First-principles data

Formula  Symmetry  Case  Functional  Remark  Result  measured
LaYO3  P3m1  neutral vacant La site, 30-site supercell, all Δμ = 0 relative to the elemental phases  MACE-MPA-0+D3(BJ) (machine-learned potential)  -  energy of formation 11.95 eV  -
VO  -  (11-20) surface slab, with a thickness of about 9 Å  DFT (PBEsol)  doubtful  magnetization M 0.09 μB per atom  -
Ca5Sn3H  Fmmm  Cd substituting for Ca (4-fold site), 1 in 20  HISS  -  density of states N(E) averaged over approximately EF ± 0.4 eV 0.297 states/eV per atom  -
LiC2HO2  P-1  (110) face, 8.9 Å thick layer  mTASK  -  valence band maximum below the vacuum level 6.69 eV  -
Y6RuGa2  P-62m  (10-10) face, 13.4 Å thick layer  HSE06 hybrid DFT  -  work function 2.98 eV  -
BaGaTaO5  C2/c  substitutional Cd impurity at the Ga site, 1 of 4 replaced  DFT (PBEsol)  -  net spin magnetic moment per cell 1 Bohr magnetons; largest on-site spin moment 0.142 Bohr magnetons  -
HgPF6Br  P1  sheet, 1 layer  DFT-LDA  doubtful  electron affinity 7.75 eV  -
Cu3AsS4  P-43m  Li substituting for As, 1 in 8  SCAN+rVV10  -  density of states N(E) averaged over approximately EF ± 0.4 eV 0.445 states/eV per atom  -
Au6Sn2Bi  C2/c  (001) face, 3.5 Å thick layer  r2SCAN+D3(BJ)  doubtful: it includes the strain energy of another functional's geometry  surface formation energy 0.84 J/m^2  -
Y2AgZn4Al3  C222  substitutional Cd impurity at the Zn site (site 2 of 3), 1 of 12 replaced  r2SCAN meta-GGA  -  unit-cell edge length a 5.887 Å; cell length b 5.910 Å; unit-cell edge length c 10.82 Å; mean dopant-site bond length (CN = 4) 2.638 Å; change in average atomic volume 1.374 %  -
LaSAt  R-3m  neutral vacant At site, 24-site supercell, all Δμ = 0 relative to the elemental phases  rVV10  -  energy of formation 3.26 eV  -
IrRhAu4Zn10  Cmmm  -  DFT-LDA  -  density of states N(E) averaged over approximately EF ± 0.4 eV 0.275 states/eV per atom  -
TmCo2Ge2  I4/mmm  (100) face, 3.9 Å thick layer  r2SCAN meta-GGA  doubtful: the cell isn't fully relaxed  magnetization M 0.82 μB per atom  -
IrRhNiAl3  P3m1  substitutional Zn impurity at the Al site (next to 3 Ir, 2 Ni and 3 Rh), 1 of 18 replaced  r2SCAN meta-GGA  -  density of states N(E) averaged over approximately EF ± 0.4 eV 0.471 states/eV per atom  -
Ba2S5O  C2  -  HSE06 hybrid DFT  -  theoretical bandgap energy 1.96 eV  -
davemaoite (CaSiO3)  Pm-3m  -  DFT-LDA  -  Hill-averaged shear modulus GH 174.6 GPa; E_Hill 424.9 GPa; elastic stiffness c11 412.3 GPa; elastic stiffness c12 169.3 GPa; elastic stiffness c44 222.6 GPa; Hill-averaged Poisson ratio 0.217  -
Nb8Ni  I4/mmm  (110) surface, 20.3 Å film  r2SCAN meta-GGA  -  surface formation energy 2.46 J/m^2  -
AgCu3  P4/mmm  (110) face, 5.7 Å thick layer  r2SCAN meta-GGA  -  surface formation energy 1.42 J/m^2  -
Ba2CaTaO6  C2/m  substitutional Na impurity at the Ca site, 1 of 4 replaced  DFT (PBEsol)  -  substitution energy E_sub 5.07 eV  -
Lu2Si2O7  P2_1/c  (010) face, 5.3 Å thick layer  HISS  -  valence band maximum below the vacuum level 8.15 eV  -
CoNi2  Immm  neutral Co vacancy, 27-atom cell  r2SCAN meta-GGA  -  average outward displacement of the defect's nearest neighbors -0.008 Å; greatest distance moved by any host atom 0.020 Å  -
WZ AlAs  -  -  HSE06@PBE  -  theoretical minimum direct energy gap 2.500 eV  AlAs (F-43m): smallest direct gap = 3.02 eV (at room temperature)
Sc2BiSe  R-3m  -  HSE06 hybrid DFT  doubtful: it includes the strain energy of another functional's geometry  formation energy from the elements -1.27 eV per atom  -
CdNiF4  Cmmm  (100) face, 10.4 Å thick layer  vdW-DF2  -  theoretical bandgap energy 0.68 eV  -
Hf3Zr2Se6Te4  P3m1  neutral vacant Zr site (site 2 of 2), supercell of 45 atoms  HSEsol  -  density of states N(E) averaged over approximately EF ± 0.4 eV 0.106 states/eV per atom  -
Hf3WC4  C2/m  -  DFT (PBEsol)  -  V/N 11.6 Å3/atom  -
Pt8Sn  I4/mmm  (001) face, 7.9 Å thick layer  HSE06 hybrid DFT  -  work function 5.35 eV  -
SrCu2B2O6  I4/mcm  Sc substituting for Sr, 1 in 4  r2SCAN+D3(BJ)  not the ground state  net spin magnetic moment per cell 7 Bohr magnetons; largest on-site spin moment 0.660 Bohr magnetons  -
Sc2Ru3Al  Cmmm  (010) face, 19.7 Å thick layer  DFT-LDA  -  theoretical bandgap energy 0.00 eV  -
CoSn4  P4/nbm  (100) face, 12.4 Å thick layer  PET-OMat-S (machine-learned potential)  -  surface formation energy 0.70 J/m^2  -
ThIr2Ge2  Cmme  substitutional As impurity at the Ge site (5-fold site), 1 of 12 replaced  HSE06 hybrid DFT  -  density of states N(E) averaged over approximately EF ± 0.4 eV 0.373 states/eV per atom  -
CaLaNiCu  Amm2  (010) face, 5.9 Å thick layer  r2SCAN meta-GGA  -  work function 3.28 eV  -